{"compound": "SiSn", "space_group": "P63mc", "system": "+2% biaxial strain in the (0001) plane, other dimensions held", "method": "r2SCANh", "calculated direct gap Eg,dir [eV]": 0.744, "elastic strain energy [meV/atom]": 10.86, "average in-plane stress (σxx + σyy)/2 (tensile > 0) [GPa]": 3.078}
{"compound": "monoclinic arsenic tritelluride", "system": "uniaxial strain ε = -3% along [001]", "method": "DFT (LDA)", "calculated direct gap Eg,dir [eV]": 0.362, "measured": "unstrained As2Te3 (alpha, monoclinic, C2/m): band gap 0.46 eV"}
{"compound": "rhombohedral cadmium mercury telluride (Cd2Hg5Te7)", "space_group": "R3m, rhombohedral", "method": "hybrid DFT (HSE06)", "calculated direct gap Eg,dir [eV]": 0.195}
{"compound": "trigonal RbGeSbBr6", "space_group": "P312, trigonal", "system": "uniaxial strain ε = +2% along [0001]", "method": "DFT (LDA)", "calculated direct gap Eg,dir [eV]": 2.571}
{"compound": "orthorhombic GaAl2B2Sb5", "space_group": "Imm2, orthorhombic", "method": "HSE12", "calculated direct gap Eg,dir [eV]": 0.826}
{"compound": "tetragonal yttrium lithium fluoride (LiYF4)", "space_group": "P4/mmm, tetragonal", "method": "CAM-B3LYP", "calculated direct gap Eg,dir [eV]": 12.68, "measured": "LiYF4 (I41/a): band gap 10.48 eV"}
{"compound": "wurtzite ZnS", "space_group": "P63mc", "system": "-1% biaxial strain in the (10-10) plane", "method": "M06-2X", "calculated direct gap Eg,dir [eV]": 6.223, "measured": "unstrained ZnS (2H, P63mc): band gap 3.91 eV (2 K, gap at Gamma)"}
{"compound": "rhombohedral Ba4N2FCl", "space_group": "R-3m, rhombohedral", "method": "PBEsol0", "calculated direct gap Eg,dir [eV]": 2.498, "VRH shear modulus G [GPa]": 23.67, "modulus of elasticity (Hill average) [GPa]": 61.54, "C11 [GPa]": 85.15, "C12 [GPa]": 35.62, "C13 [GPa]": 34.86}